Computed values

Calculations on GaBP2 (space group P3m1) with GGA-PBEsol yield a Voigt–Reuss–Hill shear modulus of 81.76 GPa, an isotropic Young's modulus in the Voigt–Reuss–Hill (VRH) scheme of 197.1 GPa, an elastic stiffness c11 of 218.0 GPa, an elastic stiffness c12 of 51.92 GPa and an elastic stiffness c13 of 40.64 GPa.
With GGA-PBEsol, we obtain for marcasite-type iron diphosphide (space group Pnnm, #58) a Voigt–Reuss–Hill shear modulus of 165.9 GPa, an isotropic Young's modulus in the Voigt–Reuss–Hill (VRH) scheme of 390.4 GPa, a νH of 0.177, an aggregate compressional wave velocity VP of 8.927 km s⁻¹ and a polycrystalline transverse sound velocity of 5.594 km s⁻¹.
With GGA-PBEsol, we obtain for tetragonal CuAlTe2 (copper aluminum telluride) (space group I-42d, #122) a Voigt–Reuss–Hill shear modulus of 25.35 GPa, an isotropic Young's modulus in the Voigt–Reuss–Hill (VRH) scheme of 66.34 GPa, an elastic stiffness c11 of 79.78 GPa, an elastic stiffness c12 of 46.28 GPa, an elastic stiffness c13 of 47.02 GPa and an elastic stiffness c33 of 79.03 GPa.
Calculations on rock-salt CaTe (space group Fm-3m) with GGA-PBE yield a Voigt–Reuss–Hill shear modulus of 23.77 GPa, an isotropic Young's modulus in the Voigt–Reuss–Hill (VRH) scheme of 58.79 GPa, an elastic stiffness c11 of 83.06 GPa, an elastic stiffness c12 of 14.35 GPa and an elastic stiffness c44 of 18.50 GPa.
Calculations on cubic K2Te (dipotassium telluride) (space group Fm-3m, #225) with GGA-PBEsol yield a Voigt–Reuss–Hill shear modulus of 7.00 GPa, an isotropic Young's modulus in the Voigt–Reuss–Hill (VRH) scheme of 18.06 GPa, an elastic stiffness c11 of 24.12 GPa, an elastic stiffness c12 of 9.41 GPa and an elastic stiffness c44 of 6.77 GPa.
Calculations on Ta2TiC3 (space group Immm) with PET-OMAD-S (machine-learned potential) yield a Voigt–Reuss–Hill shear modulus of 165.4 GPa, an isotropic Young's modulus in the Voigt–Reuss–Hill (VRH) scheme of 414.7 GPa, a νH of 0.253, an aggregate compressional wave velocity VP of 6.560 km s⁻¹, a polycrystalline transverse sound velocity of 3.771 km s⁻¹ and a θD^el of 567.5 K.
Experimentally, LuPO4 (I41/amd) at ambient pressure has a shear modulus of 73.3 GPa (Hill average of elastic constants measured by Brillouin scattering), a Young's modulus of 192.1 GPa (Hill average of elastic constants measured by Brillouin scattering), a C11 of 320 GPa (Brillouin scattering), a C12 of 36 GPa (Brillouin scattering), a C13 of 115 GPa (Brillouin scattering) and a C33 of 382 GPa (Brillouin scattering). With PET-OMAD-S (machine-learned potential), we obtain for xenotime-type lutetium orthophosphate (under 6 GPa) a Voigt–Reuss–Hill shear modulus of 79.48 GPa, an isotropic Young's modulus in the Voigt–Reuss–Hill (VRH) scheme of 209.6 GPa, an elastic stiffness c11 of 338.3 GPa, an elastic stiffness c12 of 113.5 GPa, an elastic stiffness c13 of 119.8 GPa and an elastic stiffness c33 of 352.6 GPa.
When CdSe (P63mc) is measured, the shear modulus is 15.3 GPa, the Young's modulus is 42 GPa, the C11 is 74 GPa (single crystal, 298 K), the C12 is 46.09 GPa (single crystal, 298 K) and the C13 is 39.3 GPa (hexagonal, single crystal, constant electric field). Calculations on hexagonal cadmium(II) selenide with GGA-PBEsol yield a Voigt–Reuss–Hill shear modulus of 14.82 GPa, an isotropic Young's modulus in the Voigt–Reuss–Hill (VRH) scheme of 40.60 GPa, an elastic stiffness c11 of 72.99 GPa, an elastic stiffness c12 of 44.53 GPa and an elastic stiffness c13 of 38.00 GPa.
Calculations on tetragonal KAuF4 (potassium tetrafluoroaurate(III)) (space group I4/mcm, #140) with GGA-PBEsol yield a Voigt–Reuss–Hill shear modulus of 10.04 GPa, an isotropic Young's modulus in the Voigt–Reuss–Hill (VRH) scheme of 26.47 GPa, an elastic stiffness c11 of 31.42 GPa, an elastic stiffness c12 of 17.61 GPa and an elastic stiffness c13 of 20.45 GPa.
Calculations on YLuP2O8 (space group I-4m2) with PET-OMAD-S (machine-learned potential) yield a Voigt–Reuss–Hill shear modulus of 70.88 GPa, an isotropic Young's modulus in the Voigt–Reuss–Hill (VRH) scheme of 181.3 GPa, a highest phonon frequency at q = 0 for the cell used in the calculation of 1025 cm^-1, an enthalpy of mixing ΔH_mix from the I41/amd end members LuPO4 and YPO4 of 2.185 meV atom⁻¹, a νH of 0.279 and an aggregate compressional wave velocity VP of 6.589 km s⁻¹.
Calculations on BaMg2SbAs (space group C2/m) with PET-OMAD-S (machine-learned potential) yield a Voigt–Reuss–Hill shear modulus of 27.48 GPa, an isotropic Young's modulus in the Voigt–Reuss–Hill (VRH) scheme of 67.44 GPa, a highest phonon frequency at q = 0 for the cell used in the calculation of 273.2 cm^-1, an enthalpy of mixing ΔH_mix from the P-3m1 end members BaMg2Sb2 and BaMg2As2 of 12.03 meV atom⁻¹, a νH of 0.227 and an aggregate compressional wave velocity VP of 4.211 km s⁻¹.
With PET-MAD-S 1.6 (machine-learned potential), we obtain for Al2GaP2As (space group I-4m2) a Voigt–Reuss–Hill shear modulus of 45.48 GPa, an isotropic Young's modulus in the Voigt–Reuss–Hill (VRH) scheme of 113.3 GPa, an elastic stiffness c11 of 143.8 GPa, an elastic stiffness c12 of 24.67 GPa, an elastic stiffness c13 of 53.96 GPa and an elastic stiffness c33 of 115.2 GPa.